NaRhF6 (R-3): calculated and measured properties

Lattice constant c: calculated: r2SCAN 14.66 Å | expt.: 14.62 Å (powder XRD)
Lattice constant a: calculated: r2SCAN 5.143 Å | expt.: 5.24 Å (powder XRD)